{"formula": "Sr3MnSi5O14", "sg": "P321", "xc": "PBE+U", "average volume per atom [Å³ per atom]": 13.1}
{"formula": "PbGeC2", "sg": "P-4m2", "xc": "PET-OMAD-S (machine-learned potential)", "average volume per atom [Å³ per atom]": 14.8}
{"formula": "zinc-blende ZnSe", "case": "+1.5% biaxial strain in the (001) plane", "xc": "DFT (PBEsol)", "average volume per atom [Å³ per atom]": 22.6, "experiment": "unstrained ZnSe (F-43m): volume = 22.76 Å³/atom (diffraction)"}
{"formula": "hexagonal I1 Li1", "sg": "P6_3mc", "xc": "CHGNet 0.3.0 (machine-learned potential)", "average volume per atom [Å³ per atom]": 33.8, "experiment": "I1 Li1 (Fm-3m): volume = 27.00 Å³/atom (diffraction)"}
{"formula": "cubic Ta", "sg": "Im-3m", "xc": "DFT (PBEsol)", "average volume per atom [Å³ per atom]": 17.7, "experiment": "volume = 18.06 Å³/atom (diffraction)"}
{"formula": "tetragonal Ge2 Mo1 Ni1 Pd2", "sg": "P-4m2", "xc": "DFT (PBEsol)", "average volume per atom [Å³ per atom]": 14.6}
{"formula": "rhombohedral Co2 O8 Sn3", "sg": "R-3m", "xc": "PBE+U", "average volume per atom [Å³ per atom]": 13.3}
{"formula": "cubic Al2 Mg1", "sg": "Fd-3m", "case": "+0.75% biaxial strain in the (001) plane", "xc": "SCAN", "average volume per atom [Å³ per atom]": 18.7}
{"formula": "rhombohedral Al1 O3 Sc1", "sg": "R3c", "case": "-2.4% uniaxial strain along [0001]", "xc": "SevenNet-l3i5+D3(BJ) (machine-learned potential)", "average volume per atom [Å³ per atom]": 9.7, "experiment": "unstrained Al1 O3 Sc1 (Pnma): volume = 9.30 Å³/atom (293 K, diffraction)"}
{"formula": "orthorhombic O4 P1 Sb1", "sg": "Cmmm", "xc": "DFT (PBEsol)", "average volume per atom [Å³ per atom]": 10.8}
{"formula": "rhombohedral Ag1 C1 N1 O1", "sg": "R3m", "xc": "DFT (PBEsol)", "average volume per atom [Å³ per atom]": 14.6}
{"formula": "tetragonal In1 Li1 O1", "sg": "P4/mmm", "xc": "DFT (PBEsol)", "average volume per atom [Å³ per atom]": 13.2}
{"formula": "hexagonal Al3 Cu3 Ir2", "sg": "P-6m2", "xc": "DFT-LDA", "average volume per atom [Å³ per atom]": 14.1}
{"formula": "triclinic Al1 B2 Ga1 N4", "sg": "P1", "case": "P1 order with 54% unlike pairs", "xc": "PET-MAD-S 1.6 (machine-learned potential)", "average volume per atom [Å³ per atom]": 8.5}
{"formula": "InAl2Sb3", "sg": "P1", "case": "+1.5% uniaxial strain along [001]", "xc": "r2SCAN+D3(BJ)-ATM", "average volume per atom [Å³ per atom]": 31.1}
{"formula": "MgCu2", "sg": "Fd-3m", "case": "-0.75% biaxial strain in the (111) plane", "xc": "EAM (force field)", "average volume per atom [Å³ per atom]": 15.1, "experiment": "unstrained MgCu2 (Fd-3m): volume = 14.42 Å³/atom (diffraction)"}